Computed values

GGA-PBEsol predicts that Al$_3$Rh$_2$Ni [P$\bar{3}$m1, #164] has a volume of 12.8 Å³/atom. GGA-PBEsol gives Hg$_3$CdRh$_2$ [Cmmm, #65] (-1.5% strain applied along the [010] axis) a volume of 17.4 Å³/atom. r²SCAN gives In$_2$FrCl$_3$ [I4/mmm, #139] a volume of 37.9 Å³/atom. r2SCAN+rVV10 gives CaSiN$_2$ [I$\bar{4}$2d, #122] a volume of 11.9 Å³/atom. Experiment gives CaSiN2 (Pbca) a volume of 12.11 Å³/atom (150 K, diffraction). GGA-PBEsol gives PtK$_2$Se$_2$ [Immm, #71] a volume of 26.4 Å³/atom. PET-OMAD-S (machine-learned potential) predicts that AgCNS [Cm, #8] has a volume of 21.7 Å³/atom. Experimentally, AgCNS (C2/c) has a volume of 18.00 Å³/atom (293 K, diffraction). PET-OMat-S (machine-learned potential) predicts that YSH [P6$_3$/mmc, #194] has a volume of 15.2 Å³/atom. HSE gives Rh$_3$Ru$_5$ [Amm2, #38] a volume of 13.3 Å³/atom. HSE03 predicts that BeCd$_2$SSe$_2$ [P3m1, #156] has a volume of 23.7 Å³/atom. DFT-LDA gives ZnTe (biaxial ε$_∥$ = +1.5%, (111) plane) a volume of 27.3 Å³/atom. Measurements on unstrained ZnTe (F-43m) find a volume of 28.22 Å³/atom (diffraction). PET-OMAD-S (machine-learned potential) predicts that AgPtMg$_2$ [Fm$\bar{3}$m, #225] has a volume of 16.4 Å³/atom. r²SCAN predicts that CdNiRhSc [F$\bar{4}$3m, #216] has a volume of 15.7 Å³/atom. GGA-PBEsol gives MgTe [Cm] a volume of 33.4 Å³/atom. When MgTe (P63mc) is measured, the volume is 33.00 Å³/atom (diffraction). AM05 gives Ti2CoIr3 [R-3m] a volume of 14.5 Å³/atom. DFT-LDA gives PbSn$_4$GeSi$_2$ [Cm, #8] (biaxial ε$_∥$ = +3%, (001) plane) a volume of 29.1 Å³/atom. PET-OMat-S (machine-learned potential) gives AlGa$_3$As$_2$P$_2$ [Pmm2, #25] a volume of 22.2 Å³/atom. GGA-PBEsol predicts that BaRhZn2 [R-3m] has a volume of 22.7 Å³/atom. r2SCAN+D3(BJ)-ATM predicts that HfSnSi$_2$O$_7$ [C2, #5] has a volume of 12.6 Å³/atom. BEEF-vdW predicts that Zn$_3$CdTeSe$_3$ [Pm, #6] has a volume of 27.1 Å³/atom. GGA-PBEsol gives SnSi3 [P3m1] (at 2 GPa) a volume of 22.6 Å³/atom. revTPSS predicts that Sr2NaLaIr [P4/mmm] has a volume of 39.9 Å³/atom. r²SCAN gives LaAuSn [P63mc] (+1% biaxial strain in the (0001) plane) a volume of 26.5 Å³/atom. r²SCAN gives VSi$_2$ [Fddd, #70] a volume of 12.5 Å³/atom. In experiments on VSi2 (P6422), the volume is 12.82 Å³/atom (diffraction). r²SCAN gives TaNb3P3N [Cm] a volume of 14.6 Å³/atom.